{"formula": "GaAl3N4", "sg": "No. 8", "case": "+1% isotropic strain within the (001) plane", "xc": "PET-MAD-S 1.6 (machine-learned potential)", "atomic volume [Å^3/atom]": 10.8}
{"formula": "Ti4HfCN4", "sg": "No. 160", "case": "-2.25% isotropic strain within the (0001) plane", "xc": "DFT (PBEsol)", "atomic volume [Å^3/atom]": 9.6}
{"formula": "La2ScInO6", "sg": "P21/c", "case": "+2.4% biaxial strain in the (001) plane", "xc": "MACE-MPA-0 (machine-learned potential)", "atomic volume [Å^3/atom]": 14.3}
{"formula": "Gd2Y6Rh5C12", "sg": "No. 12", "xc": "PBE+U", "atomic volume [Å^3/atom]": 14.9}
{"formula": "InGaNSb", "sg": "No. 25", "xc": "PBEsol+D3(BJ)", "atomic volume [Å^3/atom]": 20.1}
{"formula": "Mo", "case": "under an applied pressure of 4.5 GPa", "xc": "DFT (PBEsol)", "atomic volume [Å^3/atom]": 15.1, "experimental value": "Mo (Im-3m) at ambient pressure: volume 15.58 Å³/atom (diffraction)"}
{"formula": "Zr4HfO10", "sg": "No. 166", "case": "+2% isotropic strain within the (0001) plane", "xc": "PET-OMAD-S (machine-learned potential)", "atomic volume [Å^3/atom]": 10.9}
{"formula": "Cs3TaO8", "sg": "I-42m", "xc": "PET-OMat-S (machine-learned potential)", "atomic volume [Å^3/atom]": 20.0}
{"formula": "r-BN", "xc": "GFN1-xTB (tight binding)", "atomic volume [Å^3/atom]": 9.2, "experimental value": "BN (F-43m): volume 5.91 Å³/atom (diffraction)"}
{"formula": "AuC6", "sg": "P6/mmm", "case": "at 6 GPa", "xc": "DFT (PBEsol)", "atomic volume [Å^3/atom]": 10.8}
{"formula": "BAl2N3", "sg": "No. 156", "case": "under an applied pressure of 9 GPa", "xc": "DFT (PBEsol)", "atomic volume [Å^3/atom]": 8.7}
{"formula": "Co3NiFe4", "sg": "No. 229", "case": "-3% axial strain in the [001] direction", "xc": "EAM (force field)", "atomic volume [Å^3/atom]": 11.4}
{"formula": "ε-TiH2", "xc": "DFT (r2SCAN)", "atomic volume [Å^3/atom]": 7.1, "experimental value": "volume 7.25 Å³/atom (diffraction)"}
{"formula": "MnCuB8", "sg": "No. 12", "xc": "PET-OMat-S (machine-learned potential)", "atomic volume [Å^3/atom]": 7.8}
{"formula": "TiWO5", "sg": "No. 38", "xc": "DFT (PBEsol)", "atomic volume [Å^3/atom]": 12.9}
{"formula": "Co2AlBi", "sg": "No. 4", "case": "-0.5% axial strain in the [010] direction", "xc": "PET-MAD-S 1.6 (machine-learned potential)", "atomic volume [Å^3/atom]": 14.7}
{"formula": "Mo4FeNiB4", "sg": "C2/m", "xc": "SevenNet-l3i5 (machine-learned potential)", "atomic volume [Å^3/atom]": 10.4}
{"formula": "ST12 C", "xc": "DFT (PBE)", "atomic volume [Å^3/atom]": 5.6, "experimental value": "C (Fd-3m): volume 5.67 Å³/atom (323 K, diffraction)"}
{"formula": "cubic perovskite CsCaBr3", "xc": "PET-OMat-S (machine-learned potential)", "atomic volume [Å^3/atom]": 38.5}
{"formula": "PbSnP2", "sg": "No. 160", "case": "+4.5% isotropic strain within the (0001) plane", "xc": "DFT-LDA", "atomic volume [Å^3/atom]": 31.4}
{"formula": "W4N3", "sg": "No. 139", "case": "under an applied pressure of 4 GPa", "xc": "DFT (r2SCAN)", "atomic volume [Å^3/atom]": 11.0}
{"formula": "Hg2SSe", "sg": "No. 156", "case": "-2.4% isotropic strain within the (0001) plane", "xc": "DFT (PBE)", "atomic volume [Å^3/atom]": 27.9}
{"formula": "Ga4Al3N4Sb3", "sg": "No. 8", "xc": "DFT (r2SCAN)", "atomic volume [Å^3/atom]": 16.7}
{"formula": "tetragonal PdS", "case": "under an applied pressure of 6 GPa", "xc": "DFT (PBE)", "atomic volume [Å^3/atom]": 16.8, "experimental value": "PdS (P42/m) at ambient pressure: volume 17.08 Å³/atom (diffraction)"}
{"formula": "CuAlCr4S8", "sg": "No. 216", "case": "+1% axial strain in the [111] direction", "xc": "DFT (PBE)", "atomic volume [Å^3/atom]": 17.7}
{"formula": "hcp Cu", "sg": "P63/mmc", "xc": "revPBE", "atomic volume [Å^3/atom]": 12.4, "experimental value": "Cu (Fm-3m): volume 11.79 Å³/atom (293 K, diffraction)"}
{"formula": "Nb2Si3C5", "sg": "No. 156", "xc": "MACE-MPA-0 (machine-learned potential)", "atomic volume [Å^3/atom]": 12.0}
{"formula": "Si2CGe", "sg": "P-4m2", "xc": "DFT (r2SCAN)", "atomic volume [Å^3/atom]": 15.1}
{"formula": "CuPt-ordered Ga2PAs", "sg": "R3m", "case": "+1.5% uniaxial strain along [11-20]", "xc": "r²SCAN+D3(BJ)", "atomic volume [Å^3/atom]": 21.3}
{"formula": "Co6Cu", "sg": "R-3m", "case": "-2% biaxial strain in the (0001) plane", "xc": "DFT (PBEsol)", "atomic volume [Å^3/atom]": 10.2}
{"formula": "Ge7Si", "sg": "Pmm2", "case": "+3% biaxial strain in the (100) plane", "xc": "DFT-LDA", "atomic volume [Å^3/atom]": 22.6}
{"formula": "NiFe", "sg": "No. 12", "xc": "DFT (PBE)", "atomic volume [Å^3/atom]": 11.3, "experimental value": "NiFe (P4/mmm): volume 11.49 Å³/atom (diffraction)"}